ISbSe₅Zr₂ (space group P2₁/m, monoclinic), spin-paired calculation
functional: r²SCAN+rVV10
volume: 28 Å³/atom

Cl₂Zr (space group P3m1, trigonal)
functional: r²SCAN+rVV10
volume: 21 Å³/atom
measured: Cl2Zr (R3m): volume 21.33 Å³/atom (diffraction)